Calculated properties

DFT-LDA predicts that Al (Fm-3m) has a mean atomic volume of 15.9 Å3/atom. Measurements on it find a volume of 16.41 Å³/atom (diffraction).

GGA-PBEsol predicts that GaN2Sc (Cm) has a mean atomic volume of 12.3 Å3/atom.

r2SCAN+D3(BJ) predicts that β-C2H2O4 (at 3 GPa) has a mean atomic volume of 8.2 Å3/atom. Experimentally, C2H2O4 (P21/c) at ambient pressure has a volume of 9.81 Å³/atom (298 K, diffraction).

GGA-PBEsol predicts that W3VCN (Imm2) (+3% biaxial strain in the (010) plane) has a mean atomic volume of 12.2 Å3/atom.

r²SCAN gives Ir2Mg4Sc3Y (Amm2) a mean atomic volume of 21.6 Å3/atom.

N12 predicts that O2Pb (C2/m) (at 3 GPa) has a mean atomic volume of 14.0 Å3/atom. In experiments on O2Pb (P42/mnm) at ambient pressure, the volume is 13.88 Å³/atom (diffraction).

HSEsol+SOC predicts that Hf2PtV3 (R-3m) (+0.75% uniaxial deformation along [0001]) has a mean atomic volume of 15.8 Å3/atom.

HSE gives Al3InP2Sb2 (P3m1) (+1.5% uniaxial deformation along [1-100]) a mean atomic volume of 26.2 Å3/atom.

GGA-PBEsol gives OsSb4 (C2221) a mean atomic volume of 25.2 Å3/atom.

r²SCAN predicts that stannite Ag2S4SnZn (biaxial ε∥ = -0.5%, (110) plane) has a mean atomic volume of 22.8 Å3/atom.

HSE12s predicts that BaRh2Sn (R-3m) (+0.75% uniaxial deformation along [0001]) has a mean atomic volume of 24.4 Å3/atom.

HISS gives Zn2C (P63/mmc) a mean atomic volume of 15.0 Å3/atom.